Computed values

In experiments on HgS (P3121), the volume is 23.55 Å³/atom (diffraction).
Q: What does r²SCAN give for alpha-HgS [P3₁21]?
A: The V/N is 25.4 Å³/atom.

Q: What does PBE give for KRu₂Si₂ [I4/mmm]?
A: The V/N is 21.2 Å³/atom.

Experimentally, Li2CrO4 (R-3) has a volume of 12.68 Å³/atom (diffraction).
Q: What does PBE give for Li₂CrO₄ [I4̄2d]?
A: The V/N is 12.0 Å³/atom.

Q: What does r²SCAN give for LiCoSb [F4̄3m]?
A: The V/N is 18.2 Å³/atom.